First-principles data

1. orthorhombic indium gallium phosphide In₃GaP₄ (space group Amm2), ordered C2 structure: PBEsol mass density 4.649 g/cm³, mean distance to the closest neighbouring atom 2.453 angstrom, lattice constant a 4.075 angstrom, b-axis length 8.161 angstrom, c-axis lattice parameter 11.56 angstrom
2. Pd3Cu (space group Cmmm), -0.8% biaxial strain in the (001) plane: MEAM (force field) strain energy per atom 1.259 meV atom⁻¹, average of the two in-plane principal stresses (tension taken as positive) -1.818 GPa
3. tetragonal CGeSi₂ (space group I-42d), +2% biaxial strain in (001), no Poisson relaxation: r²SCAN (remark: without LO-TO splitting) highest optical phonon frequency at Γ 669 cm⁻¹
4. rutile O₂W, (001) plane strained biaxially by +2.4%: LDA average volume per atom 11.1 Å³ per atom; vs experimental value: unstrained O2W (P21/c): volume 11.09 Å³/atom (diffraction)
5. monoclinic GeMg₂N₄Si (space group Pc), [100] axis strained uniaxially by -1.6%: PBEsol calculated lowest direct bandgap 3.542 eV
6. monoclinic CSi (space group Cm): PET-OMat-S (machine-learned potential) average volume per atom 10.9 Å³ per atom; vs experimental value: CSi (R3m): volume 10.33 Å³/atom (diffraction)
7. monoclinic AlB₃N₄ (space group C2/m): r2SCAN+D3(BJ) enthalpy of formation -1.06 eV atom⁻¹
8. tetragonal thallium aluminum hydride TlAlH₄ (space group I-4m2): MACE-MPA-0 (machine-learned potential) average volume per atom 15.0 Å³ per atom
9. monoclinic hafnium titanium niobium nitride Hf₂Ti₂NbN₅ (space group Cm): PBEsol lattice constant a 9.767 angstrom, b-axis length 4.366 angstrom, c-axis lattice parameter 6.911 angstrom, mass density 9.796 g/cm³, mean distance to the closest neighbouring atom 2.137 angstrom, angle between the a and c axes of the conventional cell 134.9 degrees
10. GeSi3C3Sn (space group Pmm2): PET-OMAD-S (machine-learned potential) enthalpy of formation 0.15 eV atom⁻¹
11. monoclinic CdGeO₄Sn₂ (space group Cm): HSE06@PBE calculated energy band gap 1.55 eV
12. orthorhombic tin silicide SnSi₃ (space group Fmm2), [001] axis strained uniaxially by +2%: GFN1-xTB (tight binding) strain energy per atom 2.153 meV atom⁻¹, stress along the uniaxial loading direction (positive for tension) 1.353 GPa